Computed values

With DFT (PBEsol), we obtain for La4Te3 (space group R-3m) an atomic volume of 34.5 Å^3/atom. With MACE-MPA-0 (machine-learned potential), we obtain for β-Li3TaO4 (space group C2/c) (at 5 GPa) an atomic volume of 9.3 Å^3/atom. In experiments on Li3TaO4 (C2/c) at ambient pressure, the volume is 9.43 Å³/atom (293 K, diffraction). With DFT-LDA, we obtain for C24H14N2O2Te2 (space group P21/c) an atomic volume of 10.1 Å^3/atom. With MACE-MPA-0 (machine-learned potential), we obtain for CdAg3 (space group Pm-3m) an atomic volume of 18.7 Å^3/atom.